[PBEsol] SnSi5C4Ge2 (space group P3m1): formation energy per atom = 0.33 eV atom⁻¹
[PBE] CdMn₂ZnSe₄ (space group No. 6), (100) in-plane biaxial strain of -1.5%: volume per atom = 25.2 Å^3/atom
[PBE+U] Ag₂MnSiO₄ (space group No. 164): theoretical Eg = 0.00 eV
[PET-MAD-S 1.6 (machine-learned potential)] Y₄GaN₅ (space group No. 166): bulk modulus K = 158 GPa
[rVV10] MoPtSe₄ (space group No. 10) (remark: not the ground state): DOS within ~0.2 eV of EF = 0.619 states/eV per atom, spin polarisation of the electronic states near the Fermi level = 0.84 %, largest local magnetic moment (spin contribution) = 0.317 Bohr magnetons
[LDA] HfZrSe4, sheet, +3% uniaxial strain along a shortest lattice vector (remark: without LO-TO splitting): top zone-centre optical mode = 240 1/cm
[GW (G0W0 from PBE)] Mo₂S₃Se (space group No. 156), +3.6% [11̄00] uniaxial strain, lateral dimensions fixed: theoretical Eg = 0.95 eV [observed: Mo2S3Se (alloy, P63/mmc): optical gap 1.79 eV (1 layer, photoluminescence)]
[rev-vdW-DF2] AsI₃ (space group No. 148), -1.6% [11̄00] uniaxial strain (remark: doubtful): hole effective mass mh* harmonically averaged over directions = 0.800 m₀
[PBE] Ti₄Si₃Ge (space group No. 10), (100) in-plane biaxial strain of +1%: DOS within ~0.2 eV of EF = 0.524 states/eV per atom, strain energy per atom = 2.110 meV per atom, average in-plane stress (tensile positive) = 2.305 GPa
[SevenNet-0 (machine-learned potential)] Zr3Mn3Bi2 (space group R32): bulk modulus K = 86 GPa
[PBEsol] Al₂AsP (space group No. 216): formation energy per atom = -0.50 eV atom⁻¹
[HSE03] InGaSe₂, 2D sheet (remark: doubtful): IP = 6.25 eV